Computed values

| compound | symmetry | system | theory | remark | E_form [eV per atom] | experiment |
|---|---|---|---|---|---|---|
| gold(III) chloride (AuCl3) | P21/c, No. 14 | - | PET-MAD (a learned potential that was trained on r2SCAN), at its own relaxed structure and not DFT's | - | -0.40 | formation enthalpy = -118 kJ/mol, or -0.306 eV/atom (298 K) |
| A15 Zr3Au | Pm-3n | - | BEEF-vdW, with its ensemble's spread | - | -0.30 | - |
| orthorhombic CaCl2 | Pnnm | on the r2SCAN+rVV10 structure | RPA | - | -2.73 | formation enthalpy = -2.748 eV/atom (298 K) |
| C14 Laves phase NbFe2 | P63/mmc | - | r2SCANh | - | 0.02 | formation enthalpy = -40.8 kJ/mol (C14 Laves (MgZn2 type), drop solution calorimetry) |
| rock-salt zirconium carbide | - | - | HSEsol | - | -1.01 | formation enthalpy = -47.8 kcal/mol |
| Ba2O18Te3V4 | C2/c, No. 15 | - | PBE+D3 | - | -2.11 | - |
| CdI2-type vanadium(II) chloride | - | - | rev-vdW-DF2 | - | -1.34 | formation enthalpy = -462 kJ/mol, or -1.6 eV/atom |
| Mn5Si3-type Si3Y5 | - | - | LAK | - | -0.71 | - |
| B20 FeGe | P213 | - | r2SCAN+D3 | - | 0.07 | - |
| cubic barium fluoride | - | - | r2SCAN+D4 | - | -4.21 | formation enthalpy = -1207.1 kJ/mol (298 K) |
| NaP2S6Sm | P21/c, No. 14 | - | BEEF-vdW | - | -0.96 | - |
| europium(III) fluoride (EuF3) | Pnma, No. 62 | - | revPBE+D3 | - | -3.58 | formation enthalpy = -1571 kJ/mol (298 K) |
| Au2Hf | I4/mmm, No. 139 | - | SCAN | - | -0.76 | - |
| tetragonal cesium superoxide | - | - | BLYP | - | -0.90 | formation enthalpy = -286.2 kJ/mol, or -0.9888 eV/atom (single crystal, 298 K) |
| orthorhombic strontium zirconate | Pnma, No. 62 | - | r2SCAN0 | - | -3.64 | formation enthalpy = -1778.2 kJ/mol, or -3.686 eV/atom (298 K) |
| Cs2ZnGe3Se8 | P212121 | - | RPBE | it relaxed far from the starting structure | -0.65 | - |
| rutile-type nickel fluoride | - | - | rev-vdW-DF2 | - | -1.77 | formation enthalpy = -651.5 kJ/mol (298 K) |
| c-indium oxide | - | - | vdW-DF3-opt2 | - | -1.74 | formation enthalpy = -925.8 kJ/mol, or -1.919 eV/atom (298 K, Kubaschewski thermochemical tables) |
| rock-salt NaCl | Fm-3m | - | r2SCAN+D4 | - | -2.13 | formation enthalpy = -411.4 kJ/mol (298 K) |
| CuF | F-43m | - | PET-MAD (a learned potential that was trained on r2SCAN), at its own relaxed structure and not DFT's | - | -0.94 | - |
| lacunar spinel GaNb4S8 | - | - | optB86b-vdW | - | -1.11 | - |
| rhombohedral CsGeBr3 | R3m | - | r2SCANh | - | -1.26 | - |
| ytterbium arsenide (YbAs) | Fm-3m, No. 225 | - | r2SCAN+rVV10 | - | -1.43 | formation enthalpy = -61.8 kcal/mol (NaCl structure) |
| rock-salt lithium chloride | - | - | PET-OMat (a learned potential that was trained on PBE), at its own relaxed structure and not DFT's | - | -1.82 | formation enthalpy = -405.7 kJ/mol (298 K) |